DFT results

Formula, Space group, System, Theory, Result, observed
ZrReNi2B2 (zirconium rhenium nickel boride), "Cmmm, no. 65", -, r2SCAN meta-GGA, elastic shear modulus 135 GPa; tensile modulus 343 GPa, -
intermetallic Fe2NiPt, "P4/mmm, no. 123", -, r2SCAN meta-GGA, volume 12.6 Å^3/atom, -
zircon-type ScAsO4, -, -, HSE06 hybrid DFT, computed minimum direct band gap 6.00 eV, -
PaSiN3, "Pnma, no. 62", -, HSE06 hybrid DFT, computed energy band gap 2.48 eV, -
TlLaCd2S4 (thallium lanthanum cadmium sulfide), "R-3m, no. 166", -, r2SCAN+rVV10, volume 27.1 Å^3/atom, -
Cs2Hg2CdTe4 (cesium mercury cadmium telluride), "Ibam, no. 72", -, r2SCAN+rVV10, ρ_calc 6.21 g/cm^3; E_hull (compound itself excluded from the hull) -1 meV atom⁻¹; cohesion energy 2.29 eV per atom, -
WCl4 (tungsten chloride), "C2/m, no. 12", -, r2SCAN meta-GGA, ρ_calc 4.36 g/cm^3; E_hull (compound itself excluded from the hull) -12 meV atom⁻¹; cohesion energy 3.68 eV per atom, "density 4.624 g/cm³, cohesive energy 3.76 eV per atom (heats of formation)"
In2W3O12 (indium tungsten oxide), "R3, no. 146", -, DFT (PBE), enthalpy of formation -1.98 eV per atom, -
CsUNbO6 (cesium uranium niobium oxide), "P21/c, no. 14", -, r2SCAN+U, volume 19.0 Å^3/atom, volume 18.50 Å³/atom (diffraction)
RbCuHfTe3 (rubidium copper hafnium telluride), "Cmcm, no. 63", -, r2SCAN meta-GGA, magnetic moment 0.00 μB/atom, -
intermetallic NiPd2, "I4/mcm, no. 140", -, DFT (PBE), ρ_calc 10.49 g/cm^3; E_hull (compound itself excluded from the hull) 90 meV atom⁻¹; cohesion energy 3.97 eV per atom; DOS at EF 1.74 per eV per atom, -
K4VBr6, Im-3m, -, r2SCAN+U, volume 36.5 Å^3/atom, -
LuMg2AlSe5 (lutetium magnesium aluminum selenide), "P-3m1, no. 164", -, r2SCAN meta-GGA, ρ_calc 4.94 g/cm^3; E_hull (compound itself excluded from the hull) 47 meV atom⁻¹; cohesion energy 4.15 eV per atom, -
PtTeCl, "P-1, no. 2", no spin, r2SCAN+D4, volume 25.3 Å^3/atom, -
intermetallic ZrBi, "P63/mmc, no. 194", -, DFT (PBE), volume 27.6 Å^3/atom, "ZrBi (Cmcm): volume 24.80 Å³/atom (293 K, diffraction)"
CuTe2Cl, P21, -, r2SCAN+rVV10, magnetic moment 0.00 μB/atom, -